DFT results

| Compound | Symmetry | System | experiment | Theory | Theoretical band gap [eV] |
|---|---|---|---|---|---|
| ZnGeN2 | #14 | biaxially strained by +1.5% in the (001) plane, cell otherwise fixed | unstrained ZnGeN2 (Pna21): band gap = 3.4 eV (direct) | DFT (LDA) | 1.63 |
| Li4ZrS3O | Cmc21 | - | - | HSE06@PBE | 3.83 |
| TiWAl4 | F222 | - | - | DFT-PBEsol | 0.00 |
| GaAlAs2 | #156 | (0001)-plane biaxial strain: +1.2% | - | HSE06@PBE | 1.55 |
| NASICON-type RbSn2P3O12 | - | - | - | HSE06@PBE | 5.71 |
| hexagonal LiIO3 | - | (0001)-plane biaxial strain: -2% | unstrained LiIO3 (P63): band gap = 4.0 eV (room-temperature experimental gap) | HSE06@PBE | 4.69 |
| Ba3SiS | #156 | at 2 GPa | - | HSE06@PBE | 0.84 |
| pseudocubic CdIn2Se4 | - | -1.2% [100] uniaxial strain | unstrained CdIn2Se4 (α, P-42m): band gap = 1.51 eV (indirect, absorption edge) | revTPSS | 1.10 |
| rutile-type CrO2 | - | (110)-plane biaxial strain: -1.6% | - | DFT-PBE | 0.00 |
| InGa3Se3S | #156 | shear strain of +1.5% between the [11-20] and [0001] directions | - | PBE+D4 | 0.57 |
| Ge3Si3N8 | Cc | +3% biaxial strain in the (010) plane, other dimensions held | - | DFT-PBE | 2.56 |
| NaPbSi | #194 | - | - | DFT-PBEsol | 0.00 |